Simulation summary

| Crystal | Space group | System | Functional | Remark | Result | experiment |
|---|---|---|---|---|---|---|
| tetragonal Al5NbRh4 | P4/mmm | - | HSE | - | calculated electronic band gap 0.00 eV | - |
| rhombohedral Cd3Mg2S4Se | R3m | +1.5% (10-10) biaxial strain | MACE-MPA-0 (machine-learned potential) | - | volume 26.2 A^3/atom | - |
| TaNi | P4/nmm | +1.5% biaxial strain in the (001) plane | EAM (force field) | - | volume 14.3 A^3/atom | - |
| trigonal ordered In0.75Al0.25As | P3m1 | - | HSE | - | volume 27.0 A^3/atom | - |
| monoclinic Mg3SSeTe2Zn | Pm | - | GGA-PBEsol | - | hole eff. mass (directional harmonic avg.) 0.585 m0; Hill-averaged shear modulus GH 15.96 GPa; Young's modulus (Voigt–Reuss–Hill average) 42.91 GPa; highest zone-center phonon frequency of the computed cell 321.2 cm-1; energy relative to the composition-weighted average of ZnMg3SeTe3 and ZnMg3SeS3 in their Pmm2 forms 18.98 meV atom⁻¹; isotropic Poisson ratio (VRH) 0.344 | - |
| cubic SrF2 | Fm-3m | - | B3LYP | - | calculated electronic band gap 9.23 eV | - |
| Na2CdF6 | Fm-3m | - | DFT-LDA | without LO-TO splitting | ω_max(Γ) 524 cm-1 | - |
| YCoAl2 | Cmcm | - | r²SCAN | without LO-TO splitting | ω_max(Γ) 357 cm-1 | - |
| orthorhombic CaFH3K2 | Immm | - | mBJ | - | hole eff. mass (directional harmonic avg.) 3.640 m0 | - |
| Sr2Ni2GaGe | P4mm | - | HSE | - | volume 22.9 A^3/atom | - |
| Nb4V2Mo3 | P-3m1 | - | GGA-PBEsol | - | bulk modulus B 216 GPa | - |
| orthorhombic CGe3Si2Sn2 | Amm2 | -3% uniaxial strain parallel to [001] | HSE | without LO-TO splitting | ω_max(Γ) 554 cm-1 | - |
| trigonal MoSi2Ti3 | P-3m1 | - | GGA-PBEsol | without LO-TO splitting | ω_max(Γ) 393 cm-1 | - |
| monoclinic F4Na2O2W | C2/m | - | r2SCAN+D3(BJ) | - | lowest zone-centre optic mode frequency (negative when imaginary) -103.4 cm-1; average electronic part of the relative permittivity 2.347; mean long-wavelength refractive index 1.532 | - |
| orthorhombic InLaOTe2 | Aem2 | - | GW (G0W0@PBE) | - | calculated electronic band gap 0.56 eV | - |
| monoclinic BiF8MgSb | Cm | - | HSE06+D3(BJ) | doubtful | hole eff. mass (directional harmonic avg.) 2.094 m0 | - |
| cubic AlCGd3 | Pm-3m | -2.4% (001) biaxial strain | r²SCAN | - | net magnetization 4.25 μB per atom | - |
| hexagonal AgBiCd | P63mc | - | GGA-PBEsol | - | density of states N(E) averaged over approximately EF ± 0.2 eV 0.387 states/eV per atom | - |
| monoclinic Cd3PbSSe2Te | Cm | - | GGA-PBEsol | - | static εr 14.0 | - |
| Fr2MnCdBrCl5 | Cm | - | r²SCAN | - | ΔHf -1.82 eV/atom | - |
| tetragonal ordered Ti0.25Hf0.25Zr0.5 | P4/mmm | - | GGA-PBEsol | without LO-TO splitting | ω_max(Γ) 194 cm-1 | - |
| SrAg2Al3 | P6/mmm | - | r2SCAN+SOC | - | density of states N(E) averaged over approximately EF ± 0.4 eV 0.269 states/eV per atom | - |
| cubic NiSn | P213 | - | PET-MAD-S 1.6 (machine-learned potential) | - | volume 16.0 A^3/atom | NiSn (P63/mmc): volume 18.18 Å³/atom (diffraction) |
| monoclinic Al3AsGaN3 | Pm | - | DFT-LDA | - | density of states N(E) averaged over approximately EF ± 0.4 eV 0.073 states/eV per atom | - |
| HfSiO4 | I41/amd | +2% biaxial strain in the (001) plane | GGA-PBEsol | without LO-TO splitting | ω_max(Γ) 982 cm-1 | unstrained HfSiO4 (I41/amd): highest zone-centre phonon 1022 cm⁻¹ (powder, Raman spectroscopy) |
| rhombohedral Cu3K2P2Rb | R-3m | - | r²SCAN | - | hole eff. mass (directional harmonic avg.) 0.840 m0; highest zone-center phonon frequency of the computed cell 368.6 cm-1 | - |
| beta-HgS | F-43m | - | BLYP | - | volume 29.1 A^3/atom | volume 25.05 Å³/atom (diffraction) |
| cubic CuV7 | Im-3m | - | r2SCAN+SOC | - | volume 13.0 A^3/atom | - |
| ZrTaSi | I4/mmm | - | TM | - | ΔHf -0.81 eV/atom | - |
| orthorhombic AgIn4Pd2Sr | Immm | - | PET-OMat-S (machine-learned potential) | - | Hill-averaged shear modulus GH 21.82 GPa; Young's modulus (Voigt–Reuss–Hill average) 58.39 GPa; isotropic Poisson ratio (VRH) 0.338; speed of sound (longitudinal, polycrystalline) 3.393 km s⁻¹; transverse wave speed cT in a polycrystalline solid 1.677 km s⁻¹; Debye characteristic temperature from elastic data 196.5 K | - |
| tetragonal MoNbV4 | I-4m2 | - | MS-PBEl | - | volume 14.7 A^3/atom | - |
| tetragonal InSbTi | P4/nmm | - | r²SCAN | - | bulk resistivity at room temperature 53.0 uOhm cm | - |